Calculations on a neutral Hf vacancy (V_Hf) (next to 8 Zn) in Hf₄IrZn₃ [Pmmm] (32-atom cell, from the pure elements) with r²SCAN yield an energy of formation of 1.30 eV.
Calculations on the (11-20) face of Zr₄CSb₂As [P-3m1] (9.0 Å film) with PET-OMAD-S (machine-learned potential) yield a surface formation energy of 1.57 J m⁻².
With BLYP, we obtain for the (100) surface of ZrMoSi [Pnma] (6.9 Å film) a WF of 2.16 eV.
Calculations on MoRuCoSi₃ [R3m] with r²SCAN yield an a of 3.891 Å and a c of 39.76 Å.
With r²SCAN+D3(BJ), we obtain for a neutral O interstitial in In5AlPSb5 [P1] (36-atom cell, from the pure elements) an energy of formation of -2.33 eV.
Calculations on Nb4Co4SiGe3 [P-43m] with OFR2 (remark: doubtful) yield a hole conductivity effective mass (directional harmonic mean) of 0.586 m₀.
Calculations on ScPd₂Cu [I4/mmm] with MACE-MPA-0 (machine-learned potential) yield an E_f of -0.68 eV/atom.
Calculations on TiTaNb [I4mm] with GGA-PBEsol yield a mean density of states in a window of roughly ±0.2 eV centred on EF of 1.792 states/eV per atom and an average vF of 3.245 10⁵ m/s.
With r²SCAN+D3(BJ)-ATM, we obtain for the (100) surface of orthorhombic LaTiO3 [Pnma] (8.4 Å film) a WF of 2.73 eV.
Calculations on a (11-20) film of BaGeAs (about 9 Å thick) with LDA+SOC yield a WF of 3.38 eV.
Calculations on the (11-20) face of Sn₃P₄ [R-3m] (6.1 Å film) with GGA-PBEsol yield a surface formation energy of 0.55 J m⁻².
Calculations on a film with its surfaces parallel to the (100) planes of Rb₂AuCuTe₂ (about 8 Å thick (on the ordered crystal's own axes), with K for the outermost Rb) with r²SCAN (remark: doubtful) yield an absorptance of the freestanding film at 589 nm of 4.798 %.
With r²SCAN+rVV10, we obtain for Fe₃Co₄NiB₄ [Cmm2] a mean density of states in a window of roughly ±0.4 eV centred on EF of 0.537 states/eV per atom, a spin polarisation near the Fermi level of -52.94 % and a max. atomic spin moment ms of 2.563 μB.
Calculations on the (0 0 1) face of Rb₂ZrCl₂I₄ [C2/m] (12.8 Å film) with sX-LDA yield a computed bandgap of 2.61 eV.
With r²SCAN, we obtain for the (100) surface of RuIn3 [Pnma] (3.6 Å film) a surface formation energy of 0.83 J m⁻².
With r²SCAN+SOC, we obtain for Hg replacing Ga (Hg_Ga) in Mg₂Cu₃Ga [P6₃/mmc] (1 in 6) a mean density of states in a window of roughly ±0.4 eV centred on EF of 0.277 states/eV per atom.
Calculations on a (100) film of TaCoNi2 (about 7 Å thick, with Mn for the outermost Co) with GGA-PBEsol yield a mean nearest-neighbour distance of 2.451 Å, a thickness between the outermost atoms of 5.723 Å and a nearest-neighbour distance from a substitution site to the rest of the slab of 2.519 Å.
With SOGGA, we obtain for the (10-10) face of Ti₃Ir₂Ge₃ [P-62m] (18.3 Å film) (remark: doubtful: it includes the strain energy of another functional's geometry) a surface formation energy of 2.37 J m⁻².
With r²SCAN, we obtain for the (10-10) face of CrPdAs [P-62m] (22.4 Å film) a net magnetic moment μ of 1.09 Bohr magnetons per atom.
Calculations on Hf3SiO8 [Immm] with r²SCAN (remark: doubtful: two programs disagree under PBEsol) yield a V/N of 11.2 Å³ per atom.
With GGA-PBEsol, we obtain for a neutral Zn vacancy (next to 2 Pd and 10 Zn) in PdZn7 [Fm-3m] (32-atom cell) a mean density of states in a window of roughly ±0.4 eV centred on EF of 0.244 states/eV per atom.
With HISS, we obtain for the (0 0 1) face of RhSn₄ [I4₁/acd] (11.6 Å film) (remark: doubtful: it includes the strain energy of another functional's geometry) a surface formation energy of 0.63 J m⁻².
With GGA-PBEsol, we obtain for the (1 1 0) face of RbNbS₃ [Cmc2₁] (12.2 Å film) a mean nearest-neighbour distance of 2.514 Å, a slab thickness between the outermost nuclei of 9.836 Å and a shortest nearest-neighbor distance of 2.257 Å.
Calculations on Hf4AuSnN2 [P-6m2] with SevenNet-l3i5 (machine-learned potential) yield a bulk modulus B0 of 160 GPa.
Calculations on a neutral O vacancy (V_O) (site 8 of 8) in LiLa₃Ti₄O₁₂ [Cm] (40-atom cell) with r²SCAN yield a mean density of states in a window of roughly ±0.4 eV centred on EF of 0.374 states/eV per atom.
With optPBE-vdW, we obtain for the (1 0 0) face of ordered Cd₀.₅Zn₀.₅O [Pna2₁] (11.8 Å film) an IP of 5.66 eV.
Calculations on a neutral Nb vacancy (V_Nb) (next to 8 Nb) in ordered Ta₀.₄₃₇₅Nb₀.₅₆₂₅ [Pm-3m] (32-atom cell) with GGA-PBEsol yield a mean density of states in a window of roughly ±0.4 eV centred on EF of 1.224 states/eV per atom.
Calculations on Se [Pm-3m] with GGA-PBEsol yield a V/N of 21.6 Å³ per atom. When Se (P21/c) is measured, the volume is 30.13 Å³/atom (diffraction).
Calculations on a neutral In-on-La antisite (In_La) in LaInPo₂ [Amm2] (24-atom cell, from the pure elements) with HSE (remark: doubtful: it includes the strain energy of another functional's geometry) yield an energy of formation of 4.09 eV.
Calculations on the (0 1 0) face of InGaB₂As₄ [P1] (3.7 Å film) with GGA-PBEsol yield an IP of 5.21 eV.
Calculations on BaSrScTiO₆ [F-43m] with GGA-PBEsol yield a computed bandgap of 0.00 eV.
With PBEsol+DMFT, we obtain for Nb₂Mn₃Ge [R-3m] a largest local d moment surviving at long times in the paramagnet of 1.082 μB and a maximum instantaneous local moment of a d shell of 2.243 μB.